r2SCAN gives SnGe4C (space group P3m1) (remark: without LO-TO splitting) a top optical phonon of 619 cm-1.
PBEsol gives NbN (niobium(III) nitride) (space group I41md) (+2.4% equibiaxial strain in (001), other strain components zero) (remark: without LO-TO splitting) a top optical phonon of 560 cm-1.
PET-OMat-S (machine-learned potential) predicts that Zn7S4Se3 (space group R3m) (remark: without LO-TO splitting) has a top optical phonon of 320 cm-1.
r2SCAN gives TiGe (space group P-6m2) (at the lattice parameters of SnGe) (remark: without LO-TO splitting) a top optical phonon of 309 cm-1.
PBEsol predicts that Nb2W3Mo4 (space group P-3m1) (+1% (0001) biaxial strain) (remark: without LO-TO splitting) has a top optical phonon of 247 cm-1.
SG4 predicts that InTaO4 (indium orthotantalate) (space group Cmmm) (at the lattice parameters of GaTaO4) (remark: without LO-TO splitting) has a top optical phonon of 950 cm-1. Measurements on unstrained InTaO4 (P2/c) find a highest zone-centre phonon of 829 cm⁻¹ (powder, Raman scattering).
HISS gives VNi2Ag (space group P4/mmm) (remark: without LO-TO splitting) a top optical phonon of 314 cm-1.
r2SCAN predicts that ZrS2 (space group I4/m) (remark: without LO-TO splitting) has a top optical phonon of 396 cm-1. Measurements on ZrS2 (P-3m1) find a highest zone-centre phonon of 335 cm⁻¹ (Raman at room temperature).
r2SCAN gives Zr2InAs (space group R3m) (remark: without LO-TO splitting) a top optical phonon of 270 cm-1.
PET-OMat-S (machine-learned potential) gives Sc4GaPS2 (space group P2/m) (remark: without LO-TO splitting) a top optical phonon of 328 cm-1.
rigid-ion Morse (force field) predicts that CaZnO2 (space group Cmcm) (remark: without LO-TO splitting) has a top optical phonon of 763 cm-1.
PBEsol predicts that NaTbO2 (space group I41/amd) (-0.5% (001) biaxial strain) (remark: without LO-TO splitting) has a top optical phonon of 389 cm-1.
HSE12s gives BaSn2 (space group P-3m1) (remark: without LO-TO splitting) a top optical phonon of 161 cm-1.
PBEsol gives A15 V3Ir (space group Pm-3n) (remark: without LO-TO splitting) a top optical phonon of 334 cm-1.
PBEsol predicts that BaCu3Si (space group R3m) (remark: without LO-TO splitting) has a top optical phonon of 333 cm-1.
PET-OMat-S (machine-learned potential) predicts that SrHfAs2O8 (space group P-3m1) (remark: without LO-TO splitting) has a top optical phonon of 962 cm-1.
PBEsol gives Ca3GaO (space group Pm-3m) (remark: without LO-TO splitting) a top optical phonon of 302 cm-1.
rev-vdW-DF2 predicts that AlBNAs (space group Amm2) (remark: without LO-TO splitting) has a top optical phonon of 1311 cm-1.
PBEsol predicts that corundum-type Mn2O3 (space group R-3c) (remark: doubtful; without LO-TO splitting) has a top optical phonon of 634 cm-1.
r2SCAN gives BaMgAg2Si (space group I-4m2) (on the lattice of BaMgAg2Al) (remark: without LO-TO splitting) a top optical phonon of 211 cm-1.
PBEsol predicts that PdAuAgSn (space group I-4m2) (remark: without LO-TO splitting) has a top optical phonon of 157 cm-1.
HSE06+D3 predicts that HfZrS2Se2 (space group Cm) (+3% uniaxial strain along [010], other dimensions held) (remark: without LO-TO splitting) has a top optical phonon of 305 cm-1.
r2SCAN predicts that NaHS (sodium bisulfide) (space group I4/m) (-1.2% (001) biaxial strain) (remark: without LO-TO splitting) has a top optical phonon of 2496 cm-1.
PBEsol gives Pd5Hf (space group Cmmm) (remark: without LO-TO splitting) a top optical phonon of 207 cm-1.
MACE-MPA-0 (machine-learned potential) gives La6MoO12 (space group R-3) (remark: without LO-TO splitting) a top optical phonon of 667 cm-1.
MACE-MPA-0 (machine-learned potential) predicts that Sr2RuHgO6 (space group C2/m) (remark: without LO-TO splitting) has a top optical phonon of 623 cm-1.
rVV10 predicts that BiSBr (bismuth thiobromide) (space group P21/m) (+0.8% (100) biaxial strain) (remark: without LO-TO splitting) has a top optical phonon of 246 cm-1. Experimentally, BiSBr (Pnma) has a highest zone-centre phonon of 287 cm⁻¹ (at room temperature, by Raman spectroscopy, on crystals).
HSE06 predicts that SnB2ZrS3O3 (space group P1) (remark: without LO-TO splitting) has a top optical phonon of 1325 cm-1.
PBEsol gives CsKLa2O4 (space group P-6m2) (remark: without LO-TO splitting) a top optical phonon of 429 cm-1.
GFN1-xTB (tight binding) gives ordered Zr0.25Ti0.75S2 (space group R-3m) (at a pressure of 3 GPa) (remark: without LO-TO splitting) a top optical phonon of 365 cm-1.
rev-vdW-DF2 predicts that InAl3AsP3 (space group Amm2) (remark: without LO-TO splitting) has a top optical phonon of 409 cm-1.
HSE06 predicts that Ru5Ni (space group P-6m2) (remark: without LO-TO splitting) has a top optical phonon of 265 cm-1.